Benchmark for Ce2Mn3Cu9As7 (P-6)

Volume: calculated: DFT-r2SCAN 16.15 Å³/atom | experiment: 16.21 Å³/atom (173 K, diffraction)